Computed values

crystal	space group	system	functional	calculated widest gap near the Fermi level [eV]	calculated gap between filled and empty levels [eV]	experiment
In2Al3P5	Cm	neutral P vacancy (site 3 of 5), 30-atom cell	PBEsol+D3	0.824	0.000	-
Hf5S8Se2	P3m1	-	LDA	0.677	0.677	HfS1.6Se0.4 (alloy, P-3m1): band gap = 1.73 eV (300 K, optical absorption edge)